Calculated properties

Compound  Space group  Case  Method  Remark  Result  expt.
Ga₅AlN₄P₂  R3  Fe at the Ga position (next to 4 N), sublattice concentration 1/10  PET-OMat-S (machine-learned potential)  -  ΔE_sub 1.72 eV  -
Si₃Ge₂Sn  I4̄m2  -  GFN1-xTB (tight binding)  -  elastic modulus C44 37.52 GPa; Poisson's ratio νH in the Hill approximation 0.311; hardness (Vickers, empirical estimate) 5.061 GPa  -
M-GdTaO₄  -  (010) surface plane, slab thickness = 11.0 Å  DFT (r2SCAN)  -  magnetization M 1.17 μB/atom  -
Sr₄SbBr₅  C2/m  -  DFT (PBEsol)  without LO-TO splitting  maximum zone-center phonon frequency (no LO-TO splitting) 153 cm⁻¹  -
LiTl  Pm-3m  (110) surface, 7.2 Å film  DFT (PBEsol)  -  specific surface energy 0.56 J/m2  -
Sc2Se3  R-3m  sheet, 3 layers  rVV10  -  IP 6.32 eV  -
Cr₂ZnC  R3̄m  -  DFT (r2SCAN)  -  formation energy 0.13 eV per atom  -
Zn₂HfSiO₆  R3  -  MACE-MPA-0 (machine-learned potential)  -  elastic-constant Debye temperature TD 575.8 K  -
Pb₂GeSe₄  Ama2  -  LAK  doubtful: it includes the strain energy of another functional's geometry  formation energy -0.52 eV per atom  -
SrAuP  Cmc2₁  -  SevenNet-l3i5 (machine-learned potential)  -  formation energy -0.83 eV per atom  -
D024 TiPt3  P63/mmc  (0001) surface, 4.5 Å film  optB86b-vdW  -  work function Φ 5.60 eV  TiPt3 (Pm-3m): work function = 5.02 eV (single crystal, (111) face, ultraviolet photoelectron spectroscopy)
Ba₂CaF₆  Immm  (010) surface plane, slab thickness = 8.9 Å  hybrid DFT (HSE06)  -  CBM depth below vacuum 3.12 eV  -
Sn₂OF₅  C2/m  Se at the O position, sublattice concentration 1/4  SevenNet-l3i5 (machine-learned potential)  -  ΔE_sub 3.46 eV  -
Mg₃La₂Zn₃  R3m  Ga at the Zn position (site 1 of 3), sublattice concentration 1/12  BEEF-vdW  -  electronic density of states near the Fermi level (within about 0.4 eV) 0.475 states/eV per atom  -
V₂RhPd₂  I4/mmm  (110) surface plane, slab thickness = 3.8 Å  DFT (r2SCAN)  -  average nearest-neighbor distance 2.483 Å; extent of the slab's atomic coordinates along the surface normal 2.837 Å; smallest interatomic separation 2.422 Å  -
Sn₃As₂Se₆  P3̄  -  DFT (r2SCAN)  -  calculated E_gap (HOMO-LUMO) 0.115 eV  -
Ti2Mo2Ru  I4/mmm  (110) surface, 6.5 Å film  r2SCAN+D3(BJ)-ATM  -  electronic density of states near the Fermi level (within about 0.2 eV) 0.809 states/eV per atom  -
Ba₆PtSb₂  P31m  P at the Sb position, sublattice concentration 1/6  DFT (r2SCAN)  -  ΔE_sub 0.39 eV  -
SrMgAu₂Ga₂  P3̄m1  (101̄0) surface plane, slab thickness = 3.9 Å  DFT (r2SCAN)  -  average nearest-neighbor distance 2.675 Å; extent of the slab's atomic coordinates along the surface normal 3.007 Å; smallest interatomic separation 2.470 Å  -
Cs₄BeAsP  R3m  -  DFT-LDA  -  atomic volume 37.6 A^3/atom  -
Ca₂ScBiO₆  P2₁/c  -  DFT (r2SCAN)  -  atomic volume 12.9 A^3/atom  -
Ge7S2Se3Te2  Cm  neutral S-on-Te antisite (site 2 of 2), 42-atom cell, from the pure elements  PET-MAD-S 1.6 (machine-learned potential)  -  energy of formation -0.28 eV  -
cristobalite-type GeO₂  P4₁2₁2  Rh at the Ge position, sublattice concentration 1/8  DD-PBE0  -  calculated E_gap (HOMO-LUMO) 4.151 eV; net spin magnetic moment per cell 1 μB; maximum spin magnetic moment on a single atom 0.678 μB  -
V₂MoSe₆  C2/m  -  DFT (r2SCAN)  doubtful  electronic density of states near the Fermi level (within about 0.2 eV) 0.314 states/eV per atom  -